Formula & Symmetry & experiment & Method & Result \\
\hline
Li4CdAs2 & R3m & - & r²SCAN+rVV10 & average volume per atom 17 Å³/atom \\
kesterite-type ZnCu$_2$GeS$_4$ & - & - & r²SCAN+rVV10 & magnetic moment 0.0 μB/atom \\
trigonal Li$_4$P$_2$S$_6$ & #162 & - & DFT-r2SCAN & ΔE$_f$ -1.0 eV atom⁻¹ \\
Li3TiSbO6 & C2 & - & DFT-r2SCAN & ΔE$_f$ -2.3 eV atom⁻¹ \\
monoclinic NaSbO$_2$ & #9 & - & DFT-r2SCAN & average volume per atom 18 Å³/atom \\
monoclinic Zn$_2$B$_2$O$_5$ & #8 & - & r²SCAN+rVV10 & average volume per atom 11 Å³/atom \\
rhombohedral Cr$_2$S$_3$ & - & band gap 0.98 eV (powder, UV-Vis absorption) & DFT-HSE06 & calculated band gap 1.3 eV \\
rock salt BiLu & #225 & - & DFT-r2SCAN & ΔE$_f$ -0.9 eV atom⁻¹ \\
tetragonal ThP$_2$S$_6$ & #84 & - & r²SCAN+rVV10 & calculated band gap 2.9 eV \\
cubic Ag$_3$NaS$_2$ & #227 & - & DFT-r2SCAN & D$_{calc}$ 5.71 g/cm^3; energy relative to competing phases -3 meV per atom; E$_{coh}$ 3.06 eV atom⁻¹ \\
PrPd4Ag5 & P4/mmm & - & phonons alone in PBEsol, at 300 K & electron MFP at 300 K 24.2 nm \\
monoclinic TiLi$_2$K$_2$Se$_4$ & #13 & - & DFT-r2SCAN & calculated band gap 2.5 eV \\